1. Y in Fm-3m, at 6 GPa: DFT (PBEsol) D_calc 5.413 g/cc, average nearest-neighbor distance 3.379 angstrom, minimum pair distance r_min around Y sites 3.379 angstrom; vs experiment: Y (hcp, P63/mmc) at ambient pressure: density = 4.47 g/cm³ (293 K)
2. MgZrO3 in R3c: r2SCAN meta-GGA D_calc 4.725 g/cc, average nearest-neighbor distance 2.040 angstrom, lattice parameter a 5.288 angstrom, c-axis lattice parameter 14.24 angstrom, ⟨dNN⟩ (Zr site, 6-fold coordination) 2.117 angstrom
3. LiAuB2C2 in P-3m1: SevenNet-l3i5 (machine-learned potential) formation energy -0.08 eV atom⁻¹
4. CrF2 in P21/c, +2.4% biaxial strain in the (100) plane: r²SCAN+rVV10 V/N 12.9 Å³ per atom; vs experiment: unstrained CrF2 (P21/c): volume = 12.96 Å³/atom (diffraction)